{"compound": "GdTa7O19", "space_group": "P-6c2, #188", "method": "DFT-r2SCAN", "bulk modulus B [GPa]": 202}
{"compound": "chalcopyrite GaAlP2", "method": "DFT-r2SCAN", "bulk modulus B [GPa]": 89}
{"compound": "Cu6PtO8", "space_group": "C2/m, #12", "method": "DFT-r2SCAN", "bulk modulus B [GPa]": 111}
{"compound": "1T-tin(IV) selenide", "space_group": "P-3m1, #164", "method": "r2SCAN+rVV10", "bulk modulus B [GPa]": 33}
{"compound": "ZrVNi4", "space_group": "F-43m, #216", "method": "DFT-r2SCAN", "bulk modulus B [GPa]": 188}
{"compound": "Nb2SiC", "space_group": "P63/mmc", "method": "DFT-r2SCAN", "bulk modulus B [GPa]": 217}
{"compound": "MgGe4Te2", "space_group": "R-3m", "method": "r2SCAN+rVV10", "bulk modulus B [GPa]": 55}
{"compound": "TlBiO2", "space_group": "C2/c, #15", "method": "DFT-r2SCAN", "bulk modulus B [GPa]": 19}
{"compound": "Sc2Ti3Ge3", "space_group": "P6_3/mcm, #193", "method": "DFT-r2SCAN", "bulk modulus B [GPa]": 114}
{"compound": "ScHf2N", "space_group": "P3m1, #156", "method": "DFT-r2SCAN", "bulk modulus B [GPa]": 133}
{"compound": "Cu2HgSnTe2Se2", "space_group": "C2, #5", "method": "r2SCAN+rVV10", "bulk modulus B [GPa]": 57}
{"compound": "Ti2AgN", "space_group": "P4/nmm, #129", "method": "DFT-r2SCAN", "bulk modulus B [GPa]": 152}
{"compound": "BaRuIrB2", "space_group": "C2/c, #15", "method": "DFT-r2SCAN", "bulk modulus B [GPa]": 151}
{"compound": "Tl2Ba5Mn5(SO4)12", "space_group": "P2", "method": "r2SCAN+U", "bulk modulus B [GPa]": 33}
{"compound": "WNiSi", "space_group": "Pnma", "method": "DFT-r2SCAN", "bulk modulus B [GPa]": 266}
{"compound": "ThSi2N2", "space_group": "P-3m1, #164", "method": "r2SCAN+D4", "bulk modulus B [GPa]": 150}
{"compound": "Cd2TeS", "space_group": "Pna2_1, #33", "method": "DFT-r2SCAN", "bulk modulus B [GPa]": 49}
{"compound": "Ti2MoN3", "space_group": "P-3m1", "method": "DFT-r2SCAN", "bulk modulus B [GPa]": 315}
{"compound": "Ti2SnO6", "space_group": "P-31m, #162", "method": "DFT-PBEsol", "bulk modulus B [GPa]": 210}
{"compound": "Be3SiPS2Cl3", "space_group": "Fmm2, #42", "method": "r2SCAN+rVV10", "bulk modulus B [GPa]": 46}
{"compound": "TiNb10VB24", "space_group": "P-6m2, #187", "method": "DFT-r2SCAN", "bulk modulus B [GPa]": 283}
{"compound": "NdCoAsO", "space_group": "P4/nmm, #129", "method": "DFT-r2SCAN", "bulk modulus B [GPa]": 104, "experiment": "bulk modulus 111.2 GPa (powder, 300 K, synchrotron XRD in a diamond anvil cell to 23.6 GPa)"}
{"compound": "Sc8RuPd5Cu2", "space_group": "P4/nmm, #129", "method": "DFT-r2SCAN", "bulk modulus B [GPa]": 115}
{"compound": "MgIn3As3Te", "space_group": "R3m, #160", "method": "r2SCAN+rVV10", "bulk modulus B [GPa]": 54}